With GAM, we obtain for Na$_3$HCl$_2$ [P-3m1] a softest optical mode frequency at q = 0 (negative if unstable) of 67.58 cm⁻¹, an average ε$_∞$ of 2.530, a directionally averaged long-wavelength refractive index of 1.591 and a Δn (n$_e$ − n$_o$) of -0.023.
Calculations on BaAgI2Br [C2] with evGW0@r2SCAN yield a calculated minimum direct band gap of 4.827 eV.
With MS2, we obtain for Mg$_2$Zn$_3$O$_5$ [I-4m2] a directional harmonic mean hole mass ⟨1/m$_h$*⟩⁻¹ of 0.933 m_0.
When unstrained Cs2LiInCl6 (R-3m) is measured, the volume is 28.02 Å³/atom (diffraction). Calculations on Cs$_2$LiInCl$_6$ [P-3m1] (uniaxial strain ∥ [1-100]: +1.5%) with r²SCAN yield a volume of 29 Å3/atom.
Calculations on Mg$_4$PtCu [I422] with LDA yield a volume of 17 Å3/atom.
Calculations on Mo2CSi [P63/mmc] with HSE (remark: without LO-TO splitting) yield a maximum zone-center phonon frequency (no LO-TO splitting) of 617 cm⁻¹.
With rev-vdW-DF2, we obtain for CsLiHgTe$_2$ [Cmme] a volume of 36 Å3/atom.
With HSE, we obtain for Ba$_2$SrNP [P4/mmm] a calculated band gap of 0.4 eV.
With r2SCAN+rVV10, we obtain for SrCa$_2$SiCl$_2$ [Immm] a softest optical mode frequency at q = 0 (negative if unstable) of 58.97 cm⁻¹.
Calculations on Si$_4$CGe$_3$ [Amm2] with GFN1-xTB (tight binding) yield a calculated band gap of 0.0 eV.
Calculations on Fe$_3$RuGa$_{12}$ [Amm2] with r²SCAN yield an effective mass of electrons of 0.94 m_0.
In the lab, Bi2O2Se (I4/mmm) shows a formation enthalpy of -437.7 kJ/mol (298 K, temperature dependence of measured decomposition pressure). Calculations on bismuth oxyselenide [I4/mmm] with HSE (remark: doubtful: it includes the strain energy of another functional's geometry) yield a ΔE$_f$ of -0.9 eV/atom.
Calculations on Li2HgCl4 [I-42m] (at 0.5 GPa) with GGA-PBEsol yield a calculated minimum direct band gap of 2.898 eV.
With vdW-DF2, we obtain for Rh$_3$PdGa$_2$ [P-3m1] (remark: doubtful: it includes the strain energy of another functional's geometry) a ΔE$_f$ of -0.2 eV/atom.
With r²SCAN, we obtain for Li$_2$CrOCl$_5$ [Cm] a softest optical mode frequency at q = 0 (negative if unstable) of 38.10 cm⁻¹.
With r²SCAN, we obtain for CdAgBi [P63mc] (on the lattice of SrAgBi) a softest optical mode frequency at q = 0 (negative if unstable) of 15.48 cm⁻¹.